First-principles data

We ran r2SCAN+rVV10 on TaInS<sub>3</sub>I in No. 36 (remark: the magnetic order is undecided) and found that its largest local moment is 0.32 μ_B, its saturation magnetization is 0.05 T and its magnitude of the spin polarisation of the Fermi-level density of states is 57 %.

We ran r2SCAN on Ga<sub>4</sub>Ru<sub>7</sub>Fe<sub>4</sub>Mn in No. 215 and found that its largest local moment is 3.73 μ_B, its saturation magnetization is 0.61 T, its magnitude of the spin polarisation of the Fermi-level density of states is 72 % and its energy advantage of parallel spin alignment over the best alternative arrangement is -57 meV per magnetic atom.

When NaCoO2 in I-42d is calculated with r2SCAN+U, the largest local moment is 2.75 μ_B, the saturation magnetization is 0.00 T and the energy advantage of parallel spin alignment over the best alternative arrangement is -181 meV per magnetic atom.

We ran r2SCAN on Mn<sub>3</sub>YO<sub>6</sub> in No. 26 and found that its largest local moment is 4.12 μ_B, its saturation magnetization is 0.23 T, its magnitude of the spin polarisation of the Fermi-level density of states is 100 % and its energy advantage of parallel spin alignment over the best alternative arrangement is -28 meV per magnetic atom.

When TlFeF6 in R-3 is calculated with r2SCAN, the largest local moment is 4.02 μ_B, the saturation magnetization is 0.00 T and the energy advantage of parallel spin alignment over the best alternative arrangement is -13.4 meV per magnetic atom.

We ran r2SCAN on Sr2Co2O5 in Pmmm and found that its largest local moment is 2.56 μ_B and its saturation magnetization is 0.00 T. Measurements on SrCoO2.5 (Ima2) find an ordered moment of 3.12 μB (for Co, give or take 0.13, the larger of two, on the octahedral site, at 10 K, by neutron diffraction, on a powder).

When SnRh<sub>3</sub>NiFe in No. 139 is calculated with r2SCAN, the largest local moment is 3.43 μ_B, the saturation magnetization is 0.80 T, the magnitude of the spin polarisation of the Fermi-level density of states is 81 % and the energy advantage of parallel spin alignment over the best alternative arrangement is 1 meV per magnetic atom.

We ran PBE on Zn<sub>2</sub>Gd in No. 191 and found that its largest local moment is 7.09 μ_B, its saturation magnetization is 1.39 T, its magnitude of the spin polarisation of the Fermi-level density of states is 1 % and its energy advantage of parallel spin alignment over the best alternative arrangement is 20 meV per magnetic atom.